First-principles data

1. NiAlAsSe [R3m]: BEEF-vdW D(E) averaged from about 0.2 eV below to about 0.2 eV above E$_F$ 0.831 states/eV per atom, mean Fermi speed 3.582 10⁵ m/s
2. rhombohedral SrPdCl$_6$ [R-3m]: M05-2X (remark: doubtful: the run may have ended in a false, metastable or unconverged electronic or spin state) computed electronic band gap 4.27 eV
3. orthorhombic CaRhO$_3$ [Cmcm]: SevenNet-l3i5 (machine-learned potential) formation energy -1.69 eV/atom
4. orthorhombic Ga$_6$P$_4$SbAs [C222]: evGW@r2SCAN computed smallest direct gap 1.696 eV
5. monoclinic C$_4$H$_3$N$_3$ [Pc], at a pressure of 3 GPa: r2SCAN+D3(BJ) a-axis lattice constant 5.306 angstrom, b lattice parameter 3.380 angstrom, c-axis lattice parameter 10.03 angstrom, mass per unit volume 1.728 g cm⁻³, average nearest-neighbor distance 1.137 angstrom, minimum distance from C to its nearest neighbors 1.075 angstrom; vs experiment: C4H3N3 (Pc): a = 5.723, b = 3.696, c = 10.244 Å (158 K, on the paper's own axes)
6. B20 RuGe [P2$_1$3]: PBEsol (remark: doubtful: the gap is so narrow that the bands may be crossed or inverted) computed smallest direct gap 0.249 eV; vs experiment: band gap 0.15 eV (B20 cubic, ceramic, electrical resistivity)
7. tetragonal AgInGa$_5$ [P4/mmm], +2.4% biaxial strain parallel to (110): LDA D(E) averaged from about 0.2 eV below to about 0.2 eV above E$_F$ 0.367 states/eV per atom
8. tetragonal CuCdHgGaSe$_4$ [I-4]: PET-OMAD-S (machine-learned potential) elastic constant C$_{44}$ 27.98 GPa, Poisson's ratio ν$_H$ in the Hill approximation 0.345, longitudinal sound velocity v$_l$ (polycrystalline) 3.633 km s⁻¹, isotropic aggregate V$_S$ 1.767 km s⁻¹, Debye temperature from elastic constants 202.8 K
9. orthorhombic ordered CsMg$_{0.5}$Cd$_{0.5}$AgS$_2$ [C222], with the lattice vectors of Cs$_2$MgZnAg$_2$S$_4$: HSE06 strong-absorption edge at α = 10 × 10⁴ cm⁻¹ 4.107 eV, optical reflectivity at a wavelength of 589 nm 13.42 %, real refractive index (589 nm) 2.156, imaginary part of the refractive index at 589 nm 0.000, real refractive index (193 nm) 2.050, imaginary part of the refractive index at 193 nm 1.413
10. monoclinic Ga$_4$Al$_2$P$_3$As$_3$ [Pm], +2.4% strain applied along the [100] axis: r2SCAN+D3(BJ) effective mass of electrons 0.21 m_e
11. monoclinic CoFe$_4$Ni$_3$ [C2]: HSE06 D(E) averaged from about 0.2 eV below to about 0.2 eV above E$_F$ 0.330 states/eV per atom, spin polarization near E$_F$ -37.17 %, maximum local spin moment 3.263 Bohr magnetons
12. Al2SiO5 [Pnnm], at 8 GPa: evGW@r2SCAN computed smallest direct gap 8.668 eV, median energy of optical excitations 17.45 eV; vs experiment: Al2SiO5 (andalusite, Pnnm) at ambient pressure: band gap 9.2 eV (300 K, normal-incidence specular reflectance)